Computed values

compound & space group & system & functional & remark & result & observed \\
\hline
MoIr & P-6m2 & (11-20) surface, 9.6 Å film & PW91 & doubtful: it includes the strain energy of another functional's geometry & specific surface energy 3.15 J m-2 & - \\
FeZr₂ & No. 140 & neutral vacant Fe site, Fe-rich limit, 24-atom supercell & SevenNet-0 (machine-learned potential) & - & formation enthalpy 1.29 eV & - \\
GeSSe & No. 156 & neutral vacant S site (site 2 of 2), simulation box of 24 atoms & r2SCAN+rVV10 & - & DOS near EF (about ±0.4 eV) 0.168 states/eV per atom & - \\
NiPt₂Pd₃Ge₃ & No. 6 & - & revTPSS & - & DOS near EF (about ±0.4 eV) 0.267 states/eV per atom & - \\
NiPtV & No. 44 & - & DFT-PBEsol & - & DOS near EF (about ±0.2 eV) 0.790 states/eV per atom; mean magnitude of the group velocity on the Fermi surface 3.626 10⁵ m/s & - \\
Al₂GaLa₂As & No. 44 & - & DFT-PBEsol & - & a 4.329 Å; unit-cell parameter b 4.342 Å; lattice constant c 14.70 Å & - \\
scandium sesquioxide (Sc₂O₃) & No. 167 & neutral native Sc interstitial, O-rich limit, 40-atom supercell & DFT-PBEsol & - & formation enthalpy 11.12 eV & - \\
Ga3Al2As5 & Imm2 & (100) surface, 8.1 Å film & DFT-PBE & - & ionisation energy 5.14 eV & - \\
alpha-germanium & - & Sb at a substitutional site, 1 in every 32 substituted & DFT-PBEsol & - & DOS near EF (about ±0.4 eV) 0.137 states/eV per atom & - \\
Al₃Ga₂As₃Sb₂ & No. 8 & neutral vacant As site (site 3 of 3), 30-atom host supercell, chemical potentials taken from the elemental phases & DFT (LDA) & doubtful: it includes the strain energy of another functional's geometry & formation enthalpy 3.14 eV & - \\
InSbSeTe₂ & No. 160 & - & PBE+D3(BJ) & - & V/N 29.1 A^3/atom & - \\
calcium subnitride (Ca₂N) & No. 166 & - & DFT-PBEsol & - & V/N 23.2 A^3/atom & volume = 24.02 Å³/atom (298 K, diffraction) \\